{"compound": "monoclinic K2P4O11", "space_group": "C2", "method": "DFT (r2SCAN)", "mass per unit volume [g/cc]": 2.23, "ΔE vs. competing phases [meV per atom]": 7, "crystal binding energy relative to isolated atoms [eV per atom]": 5.02}
{"compound": "tetragonal CsFe2As2", "space_group": "I4/mmm", "method": "DFT (r2SCAN)", "maximum local magnetic moment [μ_B]": 2.97, "net magnetization [T]": 0.00, "energy of the lowest non-ferromagnetic order relative to the ferromagnetic state [meV per magnetic atom]": -418.2}
{"compound": "cubic Rb2LiIrBr6", "space_group": "Fm-3m", "method": "r2SCAN+rVV10", "average volume per atom [A^3/atom]": 28.1}
{"compound": "orthorhombic La2YMn3P3O3", "space_group": "Pmmn", "system": "u: 5.5, double counting: following, kelvin: 600", "method": "PBEsol+DMFT at 600 K with U = 5.5 eV, paramagnetic", "PM-state E_gap (DMFT) [eV]": 0.5, "largest PM-state long-lived site magnetic moment along one axis calculated with DMFT [μ_B]": 4.2, "maximum instantaneous local moment along a single axis (DMFT) [μ_B]": 4.33}
{"compound": "SrLa3Al8", "space_group": "P3m1", "method": "DFT (r2SCAN)", "formation energy [eV per atom]": -0.45}
{"compound": "Rb2LiP", "space_group": "Cmcm", "method": "HSEsol", "net spin moment [Bohr magnetons per atom]": 0.00}
{"compound": "rhombohedral Co5O8", "space_group": "R-3m", "method": "r2SCAN+U", "formation energy [eV per atom]": -1.02}
{"compound": "tetragonal KFe2As2", "space_group": "I4/mmm", "method": "DFT (r2SCAN)", "maximum local magnetic moment [μ_B]": 2.86, "net magnetization [T]": 0.00, "abs(P(EF)) [%]": 0.0}
{"compound": "cubic HgCdAl4O8", "space_group": "F-43m", "method": "DFT (r2SCAN)", "mass per unit volume [g/cc]": 6.11, "ΔE vs. competing phases [meV per atom]": 72, "crystal binding energy relative to isolated atoms [eV per atom]": 5.29}
{"compound": "hexagonal Sc3RhPd2Al3", "space_group": "P-62m", "method": "DFT (r2SCAN)", "net spin moment [Bohr magnetons per atom]": 0.00}
{"compound": "tetragonal Sr5Mn5O13", "space_group": "P4/m", "method": "r2SCAN+U", "average volume per atom [A^3/atom]": 12.4, "lab value": "volume = 12.29 Å³/atom (293 K, diffraction)"}
{"compound": "Ba8PdTe5O24", "space_group": "R3m", "method": "DFT (r2SCAN)", "formation energy [eV per atom]": -2.07}
{"compound": "La2CdO2Se2", "space_group": "P42/nmc", "method": "DFT (r2SCAN)", "net spin moment [Bohr magnetons per atom]": 0.00}
{"compound": "monoclinic LiMo3Se3", "space_group": "C2/m", "method": "DFT (r2SCAN)", "net spin moment [Bohr magnetons per atom]": 0.00}
{"compound": "monoclinic SiO2", "space_group": "C2/c", "method": "DFT (PBE)", "mass per unit volume [g/cc]": 2.42, "ΔE vs. competing phases [meV per atom]": 10, "crystal binding energy relative to isolated atoms [eV per atom]": 6.38, "lab value": "SiO2 (phase not stated): cohesive energy = 6.25 eV per atom (from heats of formation and atomization); SiO2 (γ-tridymite (orthorhombic)): density = 2.26 g/cm³ (293 K)"}
{"compound": "orthorhombic GdSeCl", "space_group": "Pmmn", "method": "r2SCAN+rVV10", "average volume per atom [A^3/atom]": 29.2}
{"compound": "cubic NiCuAl2", "space_group": "Fm-3m", "system": "pair: Cu Ni", "method": "PET-OMATPES, in a cluster expansion on structures that the potential relaxed and DFT didn't", "antisite fraction at 1000 K from an MLIP-based cluster expansion [%]": 50, "energy of ordering from the cluster expansion of a machine-learned force field [meV per atom]": -4}
{"compound": "tetragonal CoSe", "method": "DFT (r2SCAN)", "net spin moment [Bohr magnetons per atom]": 0.00}
{"compound": "orthorhombic ScMgSi", "space_group": "Cmcm", "method": "DFT (r2SCAN)", "mass per unit volume [g/cc]": 2.69, "crystal binding energy relative to isolated atoms [eV per atom]": 3.93, "DOS at EF [per eV per atom]": 0.46}
{"compound": "hexagonal CeCuP", "space_group": "P6_3/mmc", "method": "DFT (r2SCAN)", "K0 [GPa]": 96}
{"compound": "triclinic BaBiF6", "space_group": "P1", "method": "r2SCAN+rVV10", "mass per unit volume [g/cc]": 6.21, "ΔE vs. competing phases [meV per atom]": 57, "crystal binding energy relative to isolated atoms [eV per atom]": 4.31}
{"compound": "orthorhombic ZnCo4Fe3O8", "space_group": "Pmm2", "method": "DFT (r2SCAN)", "net spin moment [Bohr magnetons per atom]": 0.00}
{"compound": "CdSnP2 chalcopyrite", "method": "hybrid DFT (HSE06)", "theoretical minimum direct band gap [eV]": 1.20, "lab value": "band gap = 1.17 eV (chalcopyrite)"}
{"compound": "rhombohedral NaRhSnBr6", "space_group": "R3", "method": "vdW-DF-cx", "mass per unit volume [g/cc]": 4.79}
{"compound": "monoclinic LiB6S3", "space_group": "C2/m", "method": "DFT (PBE)", "theoretical electronic band gap [eV]": 1.16}
{"compound": "tetragonal Mn2SnS4", "space_group": "I-42m", "method": "DFT (PBEsol)", "net spin moment [Bohr magnetons per atom]": 0.00}
{"compound": "(PCl4)(ClO4)", "space_group": "I-4", "method": "r2SCAN+D4", "average volume per atom [A^3/atom]": 20.0}
{"compound": "MnCN2", "space_group": "R-3m", "method": "DFT (r2SCAN)", "μ_0M (r2SCAN) [T]": 0.00}
{"compound": "Rb2Sn2IF5", "space_group": "Cm", "method": "hybrid DFT (HSE06)", "average volume per atom [A^3/atom]": 28.3}
{"compound": "orthorhombic NbMoI8", "space_group": "Ccc2", "method": "r2SCAN+rVV10", "net spin moment [Bohr magnetons per atom]": 0.30}
{"compound": "rhombohedral MgMn(BO3)2", "space_group": "R-3", "method": "r2SCAN+U", "net spin moment [Bohr magnetons per atom]": 0.00}
{"compound": "tetragonal Cs2CoPdF6", "space_group": "I4/mmm", "system": "transition: Curie", "method": "r2SCAN linear response", "Weiss temperature from linear-response exchange parameters [K]": -534, "energy width of the spin-wave dispersion from a linear-response (LR) calculation [meV]": 183, "spin wave stiffness coefficient calculated by the linear-response method [meV Å²]": 2025}